YFeSi (P4/nmm) | PBE | calculated band gap 0.0 eV
Ga4As3N (P-43m, #215) | PBEsol | shear modulus (Hill average) 43.06 GPa | Young's modulus (Hill average) 110.4 GPa | elastic constant C11 126.0 GPa | elastic constant C12 63.19 GPa | elastic constant C44 53.21 GPa | Poisson's ratio (Hill average) 0.281
Ge2ZrTiO6 (Fm-3m) | LDA | formation energy -2.3 eV per atom
barium zirconium titanium oxide (Ba2ZrTiO6) (Fm-3m, #225), uniaxial ε_[110] = -1.5%, ε_⊥ = 0 | AM05 | mean electron effective mass 0.55 electron masses
Ta2O5 (Cmmm), +0.8% biaxial strain in the (001) plane | LDA | volume 14 Å³ per atom [experiment: unstrained Ta2O5 (Pmmm): volume = 12.73 Å³/atom (diffraction)]
magnesium zinc oxide (MgZnO2) (P3m1, #156), ordered P3m1 structure with 33% unlike-atom pairs | MACE-MPA-0 (machine-learned potential) | formation energy -2.2 eV per atom
Ga2Al2SbAs3 (Cm, #8) | PBE+D3(BJ) | calculated band gap 0.8 eV
lead tin zirconium oxide (Pb2SnZr3O9) (P4/mmm, #123) | SevenNet-l3i5 (machine-learned potential) | lowest optical phonon at the zone centre (negative if imaginary) -159.6 cm⁻¹
intermetallic Fe3Co2Pt (P-3m1, #164) | MACE-MPA-0 (machine-learned potential) | formation energy -0.1 eV per atom
GeTiO4 (P-421m, #113), -0.8% biaxial strain parallel to (001) | PBE | strain normal to the (001) plane 0.555 %
ThRu2Ge2 (I4/mmm) | AM05 | formation energy -0.7 eV per atom
L12 Pt3Mn (Pm-3m, #221) | r2SCAN | net magnetic moment 1.2 μB per atom [experiment: saturation moment per atom = 1.03 μB (Cu3Au type, 77 K)]